Computed values

NF (P-1) | rev-vdW-DF2 (remark: doubtful) | density: 1.679 g/cm³ | lattice constant a: 3.723 Å | lattice constant b: 3.770 Å | lattice constant c: 4.750 Å
Ga2AlP3 (gallium aluminum phosphide) (F222) | DFT-PBEsol | density of states within about 0.2 eV of the Fermi level: 0.324 states/eV per atom
dicopper oxide (Pn-3m), sheared by +2.25% between the [110] and [001] axes | rigid-ion Morse (force field) | energy relative to the unstrained cell: 0.405 meV/atom | shear stress: 0.446 GPa
zinc(II) sulfide (P6_3mc), uniaxial strain ε = +2.25% along [1-100] | Stillinger-Weber (force field) | volume: 19.9 Å³ per atom [lab value: unstrained ZnS (16-layer polytype, P63mc): volume = 19.78 Å³/atom (diffraction)]
Cs2AlInC4O12 (P-1) | SevenNet-0 (machine-learned potential) | shear modulus (Hill average): 20.14 GPa | Young's modulus (Hill average): 51.99 GPa | Poisson's ratio (Hill average): 0.291 | longitudinal speed of sound in a polycrystal: 4.361 km/s | transverse speed of sound in a polycrystal: 2.369 km/s | elastic Debye temperature: 319.2 K
VPtGa (P63/mmc) | PET-OMat-S (machine-learned potential) (remark: not the ground state) | bulk modulus: 163 GPa
V5Al4 intermetallic (I4/mmm) | DFT-PBEsol | energy of formation: -0.16 eV per atom
indium(III) arsenate (P2_1/c) | DFT-r2SCAN | mean distance from the In site to its 6 nearest neighbours: 2.147 Å
Au7Cu intermetallic (Fmmm) | EAM (force field) | lowest optical phonon at the zone centre (negative if imaginary): 50.92 cm⁻¹
SrBi2O4 (strontium bismuth oxide) (C2/m), ε_biax = -3% in the (100) plane, all other strains zero | HSE06+D3 | mean distance to the nearest neighbour: 2.120 Å | shortest distance from Bi to its first shell of neighbours: 2.004 Å | longest distance from Bi to its first shell of neighbours: 2.225 Å
MgSnBr6 (magnesium tin bromide) (P312) | DFT-r2SCAN | hole mass (harmonic mean over directions): 0.710 m_e | shear modulus (Hill average): 16.53 GPa | Young's modulus (Hill average): 42.17 GPa | elastic constant C11: 52.23 GPa | elastic constant C12: 20.54 GPa
YBO2Se (Cmc2_1), uniaxial strain ε = +2.4% along [010] | DFT-HSE06 | lattice constant a: 5.598 Å | lattice constant b: 16.96 Å | lattice constant c: 4.158 Å | density: 3.545 g/cm³ | mean distance to the nearest neighbour: 1.826 Å | shortest distance from O to its first shell of neighbours: 1.323 Å [lab value: YBO2Se (Cmc21): a = 5.662, b = 16.586 Å (on the paper's own axes)]
copper chromate (Cmcm) | DFT-HSE06 | net moment: 0.17 μB per atom
TiMoN2 (titanium molybdenum nitride) (Pmm2) | PET-MAD-S 1.6 (machine-learned potential) | volume: 9.8 Å³ per atom
Ta2VW3 intermetallic (P4/mmm) | rev-vdW-DF2 | density of states within about 0.2 eV of the Fermi level: 0.787 states/eV per atom
CeLi2Au3 intermetallic (P4/mmm) | DFT-HSE06 | density of states within about 0.2 eV of the Fermi level: 0.495 states/eV per atom
SrCoCu4 intermetallic (P-6m2) | DFT-PBEsol | density of states within about 0.2 eV of the Fermi level: 0.809 states/eV per atom | spin polarisation near the Fermi level: -63.83 % | largest spin moment on one atom: 0.945 μB
Mg6GeO8 (Fm-3m) | DFT-PBEsol | Poisson's ratio (Hill average): 0.205 | longitudinal speed of sound in a polycrystal: 8.597 km/s | transverse speed of sound in a polycrystal: 5.234 km/s | elastic Debye temperature: 802.3 K
V5ReRu4 intermetallic (P4/mmm) | rev-vdW-DF2 | energy of formation: -0.24 eV per atom
HfNbCoGe2 (hafnium niobium cobalt germanide) (C2/m), biaxial ε_∥ = +2%, (001) plane | DFT-r2SCAN | density of states within about 0.2 eV of the Fermi level: 0.523 states/eV per atom | energy relative to the unstrained cell: 11.30 meV/atom | mean in-plane stress, positive in tension: 5.696 GPa
C4H10Se (P1), in the C4H10S lattice | DFT (LDA) | computed band gap: 3.61 eV
Sn6H16O4P2 (P-1), +1.5% biaxial strain in the (100) plane | HSE06+D3 | computed band gap: 3.52 eV
Ni3Co4Ga (P4/mmm) | PET-OMat-S (machine-learned potential) | bulk modulus: 176 GPa
Fe2WCSn (P4/mmm), -1% biaxial strain in the (001) plane | BLYP | computed band gap: 0.00 eV
SnHgAg2S2Te2 (C2) | PET-MAD-S 1.6 (machine-learned potential) (remark: without LO-TO splitting) | top optical phonon: 307 cm⁻¹
hcp copper, biaxial ε_∥ = +3%, (0001) plane | MACE-MPA-0 (machine-learned potential) (remark: without LO-TO splitting) | top optical phonon: 235 cm⁻¹
Fe2CoNi2Ir7 intermetallic (Cmm2) | DFT-HSE06 | density of states within about 0.4 eV of the Fermi level: 0.551 states/eV per atom | spin polarisation near the Fermi level: 4.28 % | largest spin moment on one atom: 3.568 μB
Ga4BPAs4 (Imm2), biaxial ε_∥ = -1%, (100) plane | GFN1-xTB (tight binding) | volume: 21.1 Å³ per atom
BaSrTl2I6 (barium strontium thallium iodide) (R3), uniaxial strain ε = +1.5% along [0001] | DFT-r2SCAN | onset of strong absorption (10 per μm): 4.171 eV | reflectance at 589 nm: 12.06 % | refractive index at 589 nm: 2.064 | extinction coefficient at 589 nm: 0.000 | refractive index at 193 nm: 1.504 | extinction coefficient at 193 nm: 1.381
TaNi3 intermetallic (Pmmn), uniaxial strain ε = -2% along [100] | EAM (force field) | energy relative to the unstrained cell: 3.357 meV/atom | uniaxial stress, positive in tension: -4.327 GPa
AuBi intermetallic (P2_1/m) | rMS-RPBEl | volume: 24.0 Å³ per atom
Ni3Co3Ga2 (Pmmm), +1.2% biaxial strain in the (001) plane | DFT-PBEsol | net moment: 0.61 μB per atom